Computed values

| Compound | Space group | Case | experiment | Functional | Remark | V/N [Å^3/atom] |
|---|---|---|---|---|---|---|
| Cs2TeS2 | Cmc2_1 | - | - | DFT-LDA | - | 33 |
| RbMgAsBr5Cl | P1 | - | - | r2SCAN+SOC | - | 34 |
| magnesium carbodiimide (MgCN2) | R-3m | at 12 GPa | - | DFT (PBEsol) | - | 10 |
| Be4CdZn3S8 | P3m1 | - | - | DFT (PBEsol) | - | 17 |
| barium metaantimonate (BaSb2O6) | P4/mmm | -2% biaxial strain in the (001) plane | unstrained BaSb2O6 (P-31m): volume 15.59 Å³/atom (294 K, diffraction) | HSE06 hybrid DFT | - | 13 |
| KNaO | P4/nmm | - | - | DFT-LDA | - | 15 |
| Ba2ZnAs2 | Ibam | - | volume 30.14 Å³/atom (200 K, diffraction) | r2SCAN meta-GGA | - | 31 |
| selenious anhydride (SeO2) | P2_12_12_1 | - | SeO2 (P42/mbc): volume 14.75 Å³/atom (286 K, diffraction) | rev-vdW-DF2 | - | 14 |
| BiSbTe3 | Cm | - | - | r2SCAN+D3(BJ) | - | 34 |
| Ca4S3Se | P4/mmm | at 1.5 GPa | - | r2SCAN+SOC | - | 23 |
| IrAl3 | Cmcm | - | - | HSE06 hybrid DFT | - | 15 |
| rhombohedral KNbO3 | R3m | -0.75% uniaxial strain along [1-100] | unstrained KNbO3 (P4mm): volume 12.98 Å³/atom (diffraction) | PET-OMat-S (machine-learned potential) | - | 14 |
| Sc3Zn2Ga | P-3m1 | - | - | r2SCAN meta-GGA | - | 19 |
| Ti2MoNi | Cmmm | - | - | DFT-LDA | - | 14 |
| RuNi4Al5 | P4/mmm | - | - | SOGGA | - | 12 |
| Be4Te3Se | Amm2 | - | - | GFN1-xTB (tight binding) | - | 21 |
| K3H2F | Immm | - | - | r2SCAN meta-GGA | - | 21 |
| SrO3 | Aea2 | - | - | vdW-DF3-opt2 | - | 14 |
| La4Ag3Zn | P4/mmm | at 4 GPa | - | DFT (PBEsol) | - | 25 |
| TiW2C2 | Immm | - | - | GAM | - | 11 |
| AuCrO2 | P6_3/mmc | - | - | HSE06 hybrid DFT | not the ground state | 12 |
| Zn3Hg3Se5Te | P3m1 | - | - | r2SCAN meta-GGA | - | 27 |
| B4AlN2As3 | R3m | - | - | r2SCAN meta-GGA | - | 12 |
| Y2Ta2GeSi | P4mm | - | - | r2SCAN meta-GGA | - | 21 |